At the SevenNet-l3i5 (machine-learned potential) level, cubic Ta<sub>3</sub>S [#223] shows a V/N of 16.8 A^3/atom.

As measured, NaCl (Fm-3m) has a volume of 21.99 Å³/atom (293 K, diffraction). At the r2SCAN level, hexagonal table salt [#194] shows a V/N of 26.9 A^3/atom.

At the HISS level, K2TeS2 [Cmc21] shows a theoretical bandgap energy of 2.27 eV.

At the HSE06 level, TaMnCrS6 [Cm] shows a net magnetization of 0.67 μB per atom.

At the optB86b-vdW level, trigonal In<sub>2</sub>WZr<sub>3</sub>C<sub>2</sub> [#156] shows a formation energy from the elements of -0.56 eV atom⁻¹.

At the HSE06 level, monoclinic GaHgCuTe<sub>3</sub> [#8] shows a theoretical lowest direct bandgap of 0.504 eV.

According to SevenNet-l3i5 (machine-learned potential), L12 Pd<sub>3</sub>Fe ((110) in-plane biaxial strain of +4.5%) (remark: without LO-TO splitting) has a highest Γ-point phonon frequency of 242 cm⁻¹.

According to PET-MAD-S 1.6 (machine-learned potential), trigonal PbCa<sub>2</sub>S<sub>3</sub> [#164] has a formation energy from the elements of -1.88 eV atom⁻¹.

At the r²SCAN+D3(BJ) level, Hf2GeS4Se2 [Cm] shows a theoretical lowest direct bandgap of 0.894 eV.

At the LDA level, monoclinic Ta<sub>2</sub>YLaO<sub>8</sub> [#5] shows a directional harmonic mean hole mass ⟨1/m<sub>h</sub>*⟩⁻¹ of 1.942 m₀.

At the HSE12+SOC level, orthorhombic GaZn<sub>2</sub>LiSr [#44] shows a theoretical bandgap energy of 0.00 eV.

According to Stillinger-Weber (force field), Cd2Zn3S2Te3 [R3m] (+1.6% biaxial strain in the (0001) plane) (remark: without LO-TO splitting) has a highest Γ-point phonon frequency of 411 cm⁻¹.

According to HSE06, tetragonal Ga<sub>2</sub>SrB<sub>2</sub>N [#139] (pressure: 5 GPa) has a lowest Γ-point phonon frequency excluding acoustic modes (imaginary reported as negative) of 116.1 cm⁻¹.

At the M06-SX level, tetragonal Ca<sub>4</sub>Ba<sub>2</sub>P<sub>2</sub>SbAs [#107] shows a theoretical bandgap energy of 2.25 eV.

At the PET-OMat-S (machine-learned potential) level, trigonal Mg<sub>3</sub>Cd<sub>3</sub>S<sub>2</sub>Se<sub>4</sub> [#156] shows a bulk modulus of 47 GPa.

According to r2SCAN, rhombohedral barium hexafluoroiridate(IV) [#166] ((11-20) in-plane biaxial strain of -1.5%) (remark: doubtful: the cells may be in different spin or electronic states, so their differences needn't come from the stated change) has a lowest Γ-point phonon frequency excluding acoustic modes (imaginary reported as negative) of -54.29 cm⁻¹.

According to r2SCAN, NaCuHgSnSe4 [I-4] (+2.4% biaxial strain in the (110) plane) (remark: without LO-TO splitting) has a highest Γ-point phonon frequency of 214 cm⁻¹.

At the r²SCAN+D3(BJ)-ATM level, orthorhombic Ba<sub>4</sub>SSe<sub>3</sub> [#47] shows an average ε<sub>∞</sub> of 4.694 and a long-wavelength refractive index n<sub>∞</sub> averaged over polarisation directions of 2.167.

At the PET-OMat-S (machine-learned potential) level, In4P2AsSb [R3m] shows a single-crystal elastic constant C44 of 21.99 GPa, a ν<sub>VRH</sub> of 0.284, a theoretical Vickers hardness (H<sub>v</sub>, empirical model) of 3.588 GPa, a v<sub>L</sub> (polycrystal) of 3.958 km/s, a polycrystalline shear wave velocity of 2.174 km/s and a θ<sub>D</sub> from elastic constants of 233.1 K.

At the r2SCAN level, trigonal Zr<sub>2</sub>Hf<sub>2</sub>As [#164] shows a V/N of 22.3 A^3/atom.

According to r2SCAN, tetragonal ZnLiPSe<sub>4</sub> [#82] has a V/N of 24.9 A^3/atom.

According to SevenNet-0 (machine-learned potential), monoclinic CdZnCa<sub>4</sub>As<sub>4</sub> [#8] has a bulk modulus of 42 GPa.

At the r2SCAN level, ZnScSe2 [R-3m] shows a formation energy from the elements of -1.17 eV atom⁻¹.

At the optB88-vdW level, Ba2CuO3 [Immm] shows a theoretical bandgap energy of 0.00 eV.